Computed values

## GeN8Si2Sn3 (space group #6)
PBEsol results
mean electronic relative permittivity: 5.539
long-wavelength refractive index (mean over directions): 2.354

## antiferrodistortive O3SrTi, neutral point defect V_O (4-fold site), simulation box of 40 atoms
PBE results
mean outward shift of the defect site's first shell of neighbours: 0.083 Å
largest shift of a host atom: 0.164 Å

## CdMgSSe (space group #160)
PBE results
lattice constant a: 4.213 Å
lattice constant c: 20.52 Å
density: 3.913 g/cm³
mean distance to the nearest neighbour: 2.519 Å
shortest distance between two atoms: 2.460 Å

## beta-InSe (space group P63/mmc)
PBE0 results
calculated widest gap near the Fermi level: 1.734 eV
calculated gap between filled and empty levels: 1.734 eV
experiment: band gap = 1.34 eV (as the energy of the lowest free exciton, at 17 K, by optical absorption, on a single crystal)

## GeS4Sb2 (space group #160)
rev-vdW-DF2 results
calculated gap between filled and empty levels: 0.194 eV
calculated widest gap near the Fermi level: 0.204 eV

## rutile IrO2(100) surface, 9.0 Å slab
MACE-MPA-0 (machine-learned potential) results
surface energy: 1.73 J/m2

## MnS (space group #166), point defect Sb_S, 1 out of 14
PBEsol results
lattice constant a: 3.557 Å
lattice constant c: 8.720 Å
mean distance from the doped site to its 6 nearest neighbours: 2.721 Å

## CuO (space group #131)
PBE results
lattice constant a: 2.952 Å
lattice constant c: 5.160 Å

## MnSb2Si(11-20) surface (space group #156), 6.0 Å slab
PBEsol results
net moment: 0.91 μB/atom

## LiLaSb2 (space group P4/nmm), (100) surface, 6.5 Å film
PBEsol results
calculated band gap: 0.45 eV

## NiAs-type ILa
PBEsol results
remark: doubtful: it includes the strain energy of another functional's geometry
energy of formation: -1.35 eV/atom

## SiSr, (100) slab, ≈9-Å-thick layer
LDA results
density of states within about 0.2 eV of the Fermi level: 0.670 states/eV per atom

## C2Ta3W (space group #156), point defect Nb_Ta (site 2 of 3), 1 out of 12
TPSS results
density of states within about 0.4 eV of the Fermi level: 0.322 states/eV per atom

## Mg5O6Zn(010) surface (space group #65), 12.7 Å slab
PBEsol results
electron affinity: 1.97 eV

## CCdN2 (space group #12)
mBJ results
remark: doubtful
mean electron mass: 0.80 m_e

## γ-NOTa(110) surface, 11.1 Å slab
PBEsol results
electron affinity: 4.35 eV